{"compound": "orthorhombic IrPdSi2 (iridium palladium silicide)", "space_group": "#31", "system": "+3% biaxial strain in the (001) plane, other dimensions held", "method": "DFT (PBEsol)", "density of states within about 0.2 eV of the Fermi level [states/eV per atom]": 0.190, "energy relative to the unstrained cell [meV/atom]": 34.42, "mean in-plane stress, positive in tension [GPa]": 12.17}
{"compound": "Au2In", "space_group": "P63/mmc", "method": "DFT (PBE)", "density of states within about 0.2 eV of the Fermi level [states/eV per atom]": 0.277}
{"compound": "L12 LaTl3", "space_group": "Pm-3m", "method": "DFT (r2SCAN)", "density of states within about 0.2 eV of the Fermi level [states/eV per atom]": 0.528, "mean Fermi velocity [10⁵ m/s]": 6.394, "shear modulus (Hill average) [GPa]": 21.99, "Young's modulus (Hill average) [GPa]": 57.70, "elastic constant C11 [GPa]": 74.40, "elastic constant C12 [GPa]": 39.62}
{"compound": "rhombohedral Hf2CN", "space_group": "#166", "system": "+2% biaxial strain in the (11-20) plane", "method": "DFT (LDA)", "density of states within about 0.2 eV of the Fermi level [states/eV per atom]": 0.240, "mean Fermi velocity [10⁵ m/s]": 8.585}
{"compound": "tetragonal intermetallic AgCuCo", "space_group": "#107", "system": "at 3 GPa", "method": "DFT (r2SCAN)", "density of states within about 0.2 eV of the Fermi level [states/eV per atom]": 0.690, "mean Fermi velocity [10⁵ m/s]": 3.980, "spin polarisation near the Fermi level [%]": -61.02, "largest spin moment on one atom [μB]": 1.889}
{"compound": "orthorhombic ZrTiSi2 (zirconium titanium silicide)", "space_group": "#47", "system": "at 9 GPa", "method": "DFT (PBE)", "density of states within about 0.2 eV of the Fermi level [states/eV per atom]": 0.494, "mean Fermi velocity [10⁵ m/s]": 5.074}
{"compound": "PbTi2HfO6", "space_group": "P4/mmm", "method": "DFT (PBEsol)", "density of states within about 0.2 eV of the Fermi level [states/eV per atom]": 0.328}
{"compound": "orthorhombic TaWMo2P4 (tantalum tungsten molybdenum phosphide)", "space_group": "#25", "system": "-0.8% biaxial strain in the (001) plane", "method": "MS2", "density of states within about 0.2 eV of the Fermi level [states/eV per atom]": 0.368}
{"compound": "sudburyite (PdSb)", "space_group": "P63/mmc", "system": "started as P63/mmc", "method": "LAK", "density of states within about 0.2 eV of the Fermi level [states/eV per atom]": 0.460}
{"compound": "rhombohedral intermetallic Os2InZn4Ga", "space_group": "#166", "method": "DFT (r2SCAN)", "density of states within about 0.2 eV of the Fermi level [states/eV per atom]": 0.470}
{"compound": "orthorhombic MnCoB2 (manganese cobalt boride)", "space_group": "#31", "system": "+1% uniaxial strain along [100], other dimensions held", "method": "DFT (PBEsol)", "density of states within about 0.2 eV of the Fermi level [states/eV per atom]": 0.511, "spin polarisation near the Fermi level [%]": -48.39, "largest spin moment on one atom [μB]": 1.673, "energy relative to the unstrained cell [meV/atom]": 1.186, "uniaxial stress, positive in tension [GPa]": 5.017}
{"compound": "hexagonal CaSnH4 (calcium tin hydride)", "space_group": "#187", "method": "DFT (LDA)", "density of states within about 0.2 eV of the Fermi level [states/eV per atom]": 0.090}
{"compound": "alpha-tantalum", "system": "+1% biaxial strain in the (001) plane", "method": "SCAN", "density of states within about 0.2 eV of the Fermi level [states/eV per atom]": 1.308, "mean Fermi velocity [10⁵ m/s]": 6.202}
{"compound": "monoclinic intermetallic PtPdCd2", "space_group": "#12", "method": "DFT (PBEsol)", "density of states within about 0.2 eV of the Fermi level [states/eV per atom]": 0.475, "mean Fermi velocity [10⁵ m/s]": 6.348}
{"compound": "TaWSe4 (tantalum tungsten selenide)", "system": "2D sheet", "method": "DFT (PBE)", "density of states within about 0.2 eV of the Fermi level [states/eV per atom]": 0.523}
{"compound": "hexagonal intermetallic YSc", "space_group": "#187", "system": "+0.75% uniaxial strain along [0001]", "method": "WC", "density of states within about 0.2 eV of the Fermi level [states/eV per atom]": 1.913, "mean Fermi velocity [10⁵ m/s]": 2.588}
{"compound": "Sn2Cd2P2IBr", "system": "2D sheet, on the lattice of Sn2Ge2P2IBr", "method": "DFT (LDA)", "density of states within about 0.2 eV of the Fermi level [states/eV per atom]": 0.196}
{"compound": "tetragonal ZrHfN2 (zirconium hafnium nitride)", "space_group": "#123", "method": "DFT (r2SCAN)", "density of states within about 0.2 eV of the Fermi level [states/eV per atom]": 0.299, "mean Fermi velocity [10⁵ m/s]": 10.54, "shear modulus (Hill average) [GPa]": 163.7, "Young's modulus (Hill average) [GPa]": 409.4, "elastic constant C11 [GPa]": 487.9, "elastic constant C12 [GPa]": 222.6}
{"compound": "trigonal TiMoSeTe3", "space_group": "#156", "system": "-4.5% uniaxial strain along [11-20]", "method": "rev-vdW-DF2", "density of states within about 0.2 eV of the Fermi level [states/eV per atom]": 0.335, "energy relative to the unstrained cell [meV/atom]": 8.228, "uniaxial stress, positive in tension [GPa]": -2.789}
{"compound": "titanium diselenide", "system": "2D sheet", "method": "DFT (PBEsol)", "remark": "doubtful", "density of states within about 0.2 eV of the Fermi level [states/eV per atom]": 0.305}
{"compound": "rock-salt hafnium nitride", "space_group": "#225", "method": "DFT (PBE)", "density of states within about 0.2 eV of the Fermi level [states/eV per atom]": 0.293, "mean Fermi velocity [10⁵ m/s]": 11.22}
{"compound": "tetragonal Ca2SnPBr3", "space_group": "#123", "system": "+1.5% uniaxial strain along [100], other dimensions held", "method": "DFT (LDA)", "density of states within about 0.2 eV of the Fermi level [states/eV per atom]": 0.131}
{"compound": "rock-salt silver(I) fluoride", "space_group": "#225", "method": "PBE+D3", "remark": "doubtful", "density of states within about 0.2 eV of the Fermi level [states/eV per atom]": 0.163}
{"compound": "C15 TiCo2", "space_group": "#227", "method": "DFT (PBEsol)", "density of states within about 0.2 eV of the Fermi level [states/eV per atom]": 1.377}
{"compound": "Cu3Au-type VPt3", "experiment": "VPt3 (phase not stated): ordered moment 1 μB (for V, 1.7 K, atomically ordered)", "method": "r²SCAN+rVV10", "density of states within about 0.2 eV of the Fermi level [states/eV per atom]": 0.944, "spin polarisation near the Fermi level [%]": 63.97, "largest spin moment on one atom [μB]": 1.675}
{"compound": "rhombohedral intermetallic RuPt", "space_group": "#166", "method": "DFT (r2SCAN)", "density of states within about 0.2 eV of the Fermi level [states/eV per atom]": 1.364, "mean Fermi velocity [10⁵ m/s]": 4.483}
{"compound": "SnSi2CGe2", "space_group": "Imm2", "system": "+1% biaxial strain in the (001) plane", "method": "DFT (PBEsol)", "remark": "doubtful: the k-mesh, or the interpolation on it, may be too coarse", "density of states within about 0.2 eV of the Fermi level [states/eV per atom]": 0.229}
{"compound": "KCu4As2", "space_group": "R-3m", "system": "+1.5% biaxial strain in the (0001) plane", "method": "DFT (PBEsol)", "density of states within about 0.2 eV of the Fermi level [states/eV per atom]": 0.306}
{"compound": "WVS4", "space_group": "P-6m2", "system": "+1% uniaxial strain along [1-100], other dimensions held", "method": "PBE+D3(BJ)", "density of states within about 0.2 eV of the Fermi level [states/eV per atom]": 0.301, "spin polarisation near the Fermi level [%]": -40.48, "largest spin moment on one atom [μB]": 0.709, "energy relative to the unstrained cell [meV/atom]": 1.031, "uniaxial stress, positive in tension [GPa]": 2.139}
{"compound": "tetragonal Mg2SnCdSe4 (magnesium tin cadmium selenide)", "space_group": "#123", "method": "DFT (PBEsol)", "density of states within about 0.2 eV of the Fermi level [states/eV per atom]": 0.111}
{"compound": "cubic cobalt", "space_group": "#225", "system": "-1.5% uniaxial strain along [110]", "experiment": "Co (cubic close-packed (fcc), nanocrystalline, Fm-3m): ordered moment 1.8 μB (film, 21.6 nm, for Co, 300 K, SQUID magnetometry)", "method": "DFT (r2SCAN)", "density of states within about 0.2 eV of the Fermi level [states/eV per atom]": 0.711, "mean Fermi velocity [10⁵ m/s]": 5.245, "spin polarisation near the Fermi level [%]": -67.03, "largest spin moment on one atom [μB]": 1.949}
{"compound": "Fe", "space_group": "Fm-3m", "experiment": "Fe (Im-3m): shear modulus 80 GPa (99.9+% purity), Young's modulus 212 GPa (polycrystal, 293 K, flexural resonance)", "method": "DFT (PBEsol)", "density of states within about 0.2 eV of the Fermi level [states/eV per atom]": 1.638, "mean Fermi velocity [10⁵ m/s]": 3.706, "energy relative to the bcc structure [meV/atom]": 77.01, "shear modulus (Hill average) [GPa]": 197.9, "Young's modulus (Hill average) [GPa]": 493.9}